Calculated properties

Task: estimate the rVV10 result for Bi2Ge3O9 in P63/m.
Answer: energy of formation -1.60 eV/atom

Q: What does MS2 give for Fe3Al (triiron aluminide) in Fm-3m?
A: The energy of formation is -0.14 eV/atom.
When it is measured, the formation enthalpy is -78 kJ/mol (assessed experimental data).

Q: What does r²SCAN+D4 give for Y5Sn3 in P63/mcm?
A: The energy of formation is -0.88 eV/atom.
Measurements on it find a formation enthalpy of -582.4 kJ/mol (calorimetry).

Task: estimate the PET-OMATPES (a learned potential that was trained on r²SCAN), at its own relaxed structure and not DFT's result for millerite (NiS) in R3m.
Answer: energy of formation -0.43 eV/atom
Experimentally, it has a formation enthalpy of -82 kJ/mol (millerite, 298.15 K).

Task: estimate the optB88-vdW result for BiSeI (bismuth selenide iodide) in Pnma.
Answer: energy of formation -0.43 eV/atom
In the lab, BiSeI (Pnma) shows a formation enthalpy of -102.4 kJ/mol (powder, 298 K, EMF with an ionic-liquid electrolyte).

Task: estimate the HSE06, corrected for spin-orbit coupling result for OsAl2 in I4/mmm.
Answer: energy of formation -0.70 eV/atom

Q: What does BEEF-vdW give for monazite-type strontium selenate?
A: The energy of formation is -1.71 eV/atom.
Experimentally, it has a formation enthalpy of -1143 kJ/mol (298 K).

Task: estimate the r²SCAN+D3 result for D022 vanadium trialuminide.
Answer: energy of formation -0.34 eV/atom
In the lab, it shows a formation enthalpy of -111 kJ/mol (at 298 K, by calorimetry).

Task: estimate the r²SCAN0 result for tetragonal spinel lithium zinc niobate.
Answer: energy of formation -2.52 eV/atom

Task: estimate the DFT (PBE) result for SrSn2Se4 in Fdd2.
Answer: energy of formation -0.83 eV/atom

Task: estimate the PET-OMat (a learned potential that was trained on PBE), at its own relaxed structure and not DFT's result for B2 TiRu.
Answer: energy of formation -0.74 eV/atom
Experimentally, it has a formation enthalpy of -154 kJ/mol (calorimetry).

Q: What does vdW-DF3-opt2 give for ErCl3 (erbium(III) chloride) in C2/m?
A: The energy of formation is -2.48 eV/atom.
When it is measured, the formation enthalpy is -996.9 kJ/mol (powder, average of published experimental values).

Task: estimate the r2SCAN meta-GGA result for rutile stannic oxide in P4_2/mnm.
Answer: energy of formation -1.87 eV/atom
Measurements on it find a formation enthalpy of -580.7 kJ/mol (tetragonal, 298 K).

Q: What does r²SCAN+D4 give for Zn4Si2O7(OH)2·H2O in Imm2?
A: The energy of formation is -1.91 eV/atom.
Experimentally, it has a formation enthalpy of -3865 kJ/mol for Zn4Si2H4O10 (298.15 K, melt solution calorimetry).

Q: What does RPA give for L12 PdAu3 (on the r2SCAN structure)?
A: The energy of formation is -0.07 eV/atom.
In experiments on PdAu3 (alloy, Fm-3m), the formation enthalpy is -32 kJ/mol (298 K, direct reaction calorimetry).

Q: What does rev-vdW-DF2 give for EuCd2P2 in P-3m1?
A: The energy of formation is -0.64 eV/atom.

Q: What does RPBE give for KEuSiS4 in P21?
A: The energy of formation is -1.24 eV/atom.

Task: estimate the vdW-DF2 result for K3Ta2AsSe11 in Cc.
Answer: energy of formation -0.75 eV/atom

Task: estimate the r²SCAN+D4 result for BaZnOS (barium zinc oxysulfide) in Cmcm.
Answer: energy of formation -2.08 eV/atom

Task: estimate the r²SCAN+U result for triclinic copper(II) tungstate in P-1.
Answer: energy of formation -1.74 eV/atom
Measurements on it find a formation enthalpy of -1.9088 eV/atom (298 K).

Q: What does r²SCAN+rVV10 give for rock salt europium(II) telluride?
A: The energy of formation is -1.97 eV/atom.
Experimentally, it has a formation enthalpy of -389.9 kJ/mol (rock-salt, 298 K).

Q: What does optB86b-vdW give for SrMgF4 (strontium magnesium tetrafluoride) in P2_1?
A: The energy of formation is -3.88 eV/atom.

Task: estimate the r²SCAN+rVV10 result for cubic potassium niobium oxide.
Answer: energy of formation -2.83 eV/atom
Measurements on KNbO3 (orthorhombic perovskite, Amm2) find a formation enthalpy of -1336 kJ/mol (powder, 298 K, oxide melt solution calorimetry with thermochemical cycle).

Q: What does r2SCAN meta-GGA give for CuSe3Br in Pmna?
A: The energy of formation is -0.19 eV/atom.

Task: estimate the BLYP result for beta-silver(I) iodide.
Answer: energy of formation -0.35 eV/atom
When it is measured, the formation enthalpy is -14.91 kcal/mol (iodargyrite, 298 K).

Task: estimate the r²SCAN0 result for SmBiW2O9 in Pnma.
Answer: energy of formation -2.45 eV/atom

Q: What does HSE06 hybrid DFT give for cubanite (CuFe2S3) in Pnma?
A: The energy of formation is -0.66 eV/atom.

Task: estimate the DFT-LDA result for mercury thioindate thiospinel.
Answer: energy of formation -0.52 eV/atom

Q: What does RPA give for HfAu3 in Pmmn (on the r2SCAN structure)?
A: The energy of formation is -0.46 eV/atom.

Task: estimate the revPBE result for melilite-type distrontium magnesium disilicate.
Answer: energy of formation -2.84 eV/atom
Experiment gives it a formation enthalpy of -921.74 kcal/mol (298 K).

Q: What does HSEsol give for Heusler Rh2CuSn in Fm-3m?
A: The energy of formation is -0.56 eV/atom.

Q: What does SCAN give for USi3 in Pm-3m?
A: The energy of formation is -0.21 eV/atom.
When it is measured, the formation enthalpy is -31.2 kcal/mol (298 K).